DFT results

NbSb (P63/mmc) by PBE => shear modulus of elasticity 64 GPa, modulus of elasticity in tension 164 GPa
MgFe2As2 (P2/c) by r²SCAN => crystal density 5.34 g/cm3, formation energy ΔE$_{cp}$ relative to the most competing phases 78 meV per atom, E$_{coh}$ 3.60 eV/atom, N(E$_F$) 0.29 per eV per atom
TiVF$_7$ (#74) by r2SCAN+U => magnetic moment 0.00 μB per atom
CsCrSe$_2$ (#166) by r2SCAN+rVV10 => B$_0$ 50 GPa
Mg2Sn (P-62m) by PBE => computed band gap E$_g$ 0.00 eV [lab value: Mg2Sn (antifluorite, Fm-3m): band gap = 0.36 eV (0 K)]
Li$_2$BaSn (#59) by r²SCAN => formation enthalpy -0.57 eV/atom
Ra$_2$GdWO$_6$ (#194) by HSE06 => largest site-resolved magnetic moment 6.81 Bohr magnetons, magnetization 0.00 T, ferromagnetic stabilization energy relative to the lowest competing magnetic order 0.0 meV per magnetic atom
CsIr2SnAs (I4mm) by r²SCAN => crystal density 8.86 g/cm3, formation energy ΔE$_{cp}$ relative to the most competing phases -4 meV per atom, E$_{coh}$ 4.63 eV/atom, N(E$_F$) 0.20 per eV per atom
Zn$_4$(ClO$_4$)(NO$_3$)$_7$ (#143) by r2SCAN+rVV10 => shear modulus of elasticity 8.8 GPa, modulus of elasticity in tension 22.1 GPa
rhodium oxyhydroxide (#31) by r²SCAN => computed minimum direct band gap 1.58 eV
Pt5P2 (C2/c) by PBE => mean atomic volume 17.3 A^3/atom
Rb2PtI6 (Fm-3m) by rev-vdW-DF2 => crystal density 5.35 g/cm3, formation energy ΔE$_{cp}$ relative to the most competing phases -45 meV per atom
full-Heusler Rh$_2$ZrSn by r²SCAN => magnetic moment 0.00 μB per atom
O$_4$N$_3$H$_9$S$_2$ (#1) by r2SCAN+D4 => crystal density 1.69 g/cm3, formation energy ΔE$_{cp}$ relative to the most competing phases 148 meV per atom
Os$_2$TlP$_2$ (#139) by r2SCAN+rVV10 => magnetic moment 0.00 μB per atom
CsKNaSb (R3m) by BEEF-vdW => magnetic moment 0.00 μB per atom
B2 HfRh by PBE => formation enthalpy -0.82 eV/atom [lab value: formation enthalpy = -191.6 kJ/mol (experimental value quoted from Topor and Kleppa)]
ScMoB4 (P6/mmm) by r²SCAN => crystal density 5.54 g/cm3, formation energy ΔE$_{cp}$ relative to the most competing phases 74 meV per atom, E$_{coh}$ 6.44 eV/atom, N(E$_F$) 0.31 per eV per atom
iron(II) oxide (#38) by r2SCAN+U => crystal density 3.39 g/cm3, formation energy ΔE$_{cp}$ relative to the most competing phases 190 meV per atom [lab value: FeO (Fm-3m): density = 5.99 g/cm³]
Li$_2$CdGe (#139) by r²SCAN => computed band gap E$_g$ 0.00 eV
Y2Au2Zn (Immm) by r²SCAN => mean atomic volume 22.2 A^3/atom
orthorhombic palladium disulfide by HSE06 => computed minimum direct band gap 1.73 eV
TlPbI3 (Cmcm) by r²SCAN => mean atomic volume 42.2 A^3/atom [lab value: volume = 40.81 Å³/atom (diffraction)]
NaSbTeO$_6$ (#149) by r²SCAN => mean atomic volume 13.4 A^3/atom